Crystal	Symmetry	Case	Method	Remark	Result	experiment
Ba2GdInTe5	Cmc2_1, no. 36	-	HSE06	-	unit cell dimension a 4.570 Å; cell length b 20.487 Å; length of lattice vector c 14.293 Å	a = 4.501 Å (153 K, X-ray diffraction, on the paper's own axes)
LuMnO3	P63cm	-	BEEF-vdW	-	spin moment of manganese 3.14 μ_B	ordered moment 3.7 μB (hexagonal YMnO3 type, for Mn, neutron diffraction)
zinc-blende CuCl	F-43m	-	rev-vdW-DF2	-	isotropic shear modulus 8.18 GPa; isotropic Young's modulus 23.3 GPa; isotropic Poisson's ratio 0.427; elastic tensor component C11 60.0 GPa; elastic tensor component C12 50.2 GPa; elastic tensor component C13 50.2 GPa	shear modulus 8.9 GPa, Young's modulus 24.8 GPa, Poisson's ratio 0.396 (zincblende, Hill average from single-crystal stiffnesses, ultrasonic pulse), C11 45.4 GPa (cubic, single crystal, 298 K), C12 36.3 GPa (cubic, single crystal, 298 K)
tetragonal PbTiO3	-	-	r²SCAN0	-	formation energy from the elements -2.56 eV/atom	formation enthalpy -1194 kJ/mol (298 K, Kubaschewski's thermochemical tables)
KZn4(BO3)3	P2/c, no. 13	-	HSE06	-	computed bandgap energy 4.68 eV	-
GaN	-	-	B3LYP	the highest polar mode's	TO phonon frequency at Γ 539 cm^-1	zone-centre TO phonon 66.1 meV (wurtzite, A1 (TO parallel))
Sr(N3)2	Fddd, no. 70	-	PBE0	-	computed minimum direct band gap 5.75 eV	-
chalcopyrite AgInSe2	I-42d, no. 122	using the r2SCAN-rVV10 relaxed structure	HSE06	-	computed minimum direct band gap 0.93 eV	band gap 1.18 eV
mohite (Cu2SnS3)	-	-	MS2	-	computed bandgap energy 0.00 eV	-
Na2Ti3O7	P2_1/m, no. 11	-	revPBE	-	formation energy from the elements -2.63 eV/atom	formation enthalpy -3482 kJ/mol, or -3.007 eV/atom (298 K, Kubaschewski's thermochemical tables)
vacancy-ordered double perovskite Cs2TeBr6	Fm-3m, no. 225	-	PBE	-	volume 40.4 A^3/atom	volume 35.85 Å³/atom (diffraction)
Li3NiCoMnO6	C2, no. 5	-	HSEsol	-	unit cell dimension a 4.901 Å; cell length b 8.465 Å; length of lattice vector c 4.961 Å; β angle 109.36 °	-
orthoferrite YbFeO3	-	-	B3LYP	of the electrons alone, at long wavelengths	refractive index (RI) 2.32; birefringence 0.0466	size of the birefringence 0.042 (orthorhombic perovskite, at 633 nm)
spinel CdCr2S4	-	-	PBE+U	-	total (electronic + ionic) dielectric constant 11.7	static permittivity 9.66 (spinel, 79 K)
LiBa4Ta3O12	P6_3mc, no. 186	-	BLYP	-	optical dielectric constant 4.50	-
Ca5(BO3)3F	Cm, no. 8	-	optB86b-vdW	-	formation energy from the elements -3.17 eV/atom	-
Y3Ga5O12 garnet	-	-	B3LYP	-	elastic tensor component C33 272 GPa; elastic tensor component C44 93.5 GPa; elastic tensor component C66 93.5 GPa	C44 95.5 GPa (garnet)
AlSb	F-43m	-	RPBE	-	TO phonon frequency at Γ 299 cm^-1	zone-centre TO phonon 318.9 cm⁻¹ (298 K, Raman scattering)
L21 Ni2TiIn	-	-	RPBE	-	unit cell dimension a 6.184 Å	a = 6.098 Å (X-ray diffraction)
spinel HgCr2S4	-	-	PBE0	without LO-TO splitting	highest Γ-point phonon frequency 389 cm^-1	-
rock-salt TmAs	Fm-3m	-	revTPSS	-	formation energy from the elements -1.60 eV/atom	formation enthalpy -72.8 kcal/mol (NaCl structure)
CdCr2Se4 spinel	-	-	vdW-DF-cx	-	spin moment of chromium 2.85 μ_B	-
Gd4GaSbS9	Aea2, no. 41	-	PBE0	-	spin moment of gadolinium 6.99 μ_B	-
Ba2YTaO6	Fm-3m	-	HSE06, corrected for spin-orbit coupling	-	computed minimum direct band gap 4.93 eV	band gap 4.6 eV (powder, diffuse reflectance)